formula, symmetry, system, measured, theory, remark, result
Ti2RuCu, P4/mmm, -, -, DFT-PBEsol, -, density of states within about 0.2 eV of the Fermi energy 0.957 states/eV per atom; Fermi velocity averaged over the Fermi surface 2.673 10⁵ m/s; isotropic shear modulus μ (Hill approximation) 67.77 GPa; VRH Young's modulus 180.8 GPa; C11 284.9 GPa; C12 146.4 GPa
trigonal lanthanum yttrium oxide, "P3m1, trigonal", at 3 GPa, -, WC, doubtful, hole effective mass (harmonic mean over directions) 1.129 mₑ
rutile SnO2, P42/mnm, -, electron mass 0.3 m_e (density-of-states), mBJ, -, electron effective mass 0.29 mₑ
K3AuO, Pm-3m, -1.5% biaxial strain in the (001) plane, -, DFT-r2SCAN, -, strain energy per atom 2.619 meV atom⁻¹; avg. in-plane stress (+ = tension) -0.892 GPa
zinc-blende ZnS, "F-43m, cubic", -, electron mass 0.34 m_e (cubic), r2SCAN+D3(BJ), -, electron effective mass 0.20 mₑ
β-BaCu2S2, -, -, -, PW91, -, heat of formation -1.04 eV per atom
L21 HfNi2Ga, -, -, -, PET-OMAD-S (machine-learned potential), -, isotropic shear modulus μ (Hill approximation) 35.95 GPa; VRH Young's modulus 100.4 GPa; C11 196.7 GPa; C12 144.5 GPa; C44 44.53 GPa; Poisson's ratio (Voigt–Reuss–Hill average) 0.397
zinc-blende GaP, F-43m, -, "electron mass 0.25 m_e (n-type, cyclotron mass, B along [100], pulsed-field cyclotron resonance)", DFT-PBEsol, -, electron effective mass 0.30 mₑ
zinc-blende aluminium phosphide, "F-43m, cubic", at 1.5 GPa, -, optB86b-vdW, -, volume 20.3 Å³/atom
cubic ordered Cd0.75Hg0.25Se, "P-43m, cubic", -, -, DFT (LDA), -, "speed of sound (shear waves, polycrystal) 1.559 km/s; θ_D from the mean sound velocity 173.4 K"
rhombohedral TlLuS2, "R-3m, rhombohedral", -, -, DFT-PBEsol, -, bulk modulus B 54 GPa
tetragonal Zr2HfC3, "I4/mmm, tetragonal", -, -, DFT-r2SCAN, doubtful: it includes the strain energy of another functional's geometry, heat of formation -1.10 eV per atom
tetragonal HfRuPdSi2, "I-4m2, tetragonal", on the lattice of HfRuNiSi2, -, DFT-PBEsol, -, phonon-induced electrical resistivity parallel to the basal plane at 300 K 18.95 μΩ·cm; phonon resistivity ρ_ph parallel to c at T = 300 K 9.666 μΩ·cm; λ 0.349; electronic mean free path ℓ at 300 K 8.760 nm
aluminum arsenide, -, +0.5% uniaxial strain along [001], unstrained AlAs (F-43m): volume 22.67 Å³/atom (diffraction), DFT-PBEsol, -, volume 22.9 Å³/atom
B2 RhAl, Pm-3m, at 1.5 GPa, -, DFT-PBEsol, -, calculated E_g 0.00 eV
rhombohedral K4ZnAs2, "R-3m, rhombohedral", -1% biaxial strain in the (0001) plane, -, GLLB-SC, -, calculated E_g 2.76 eV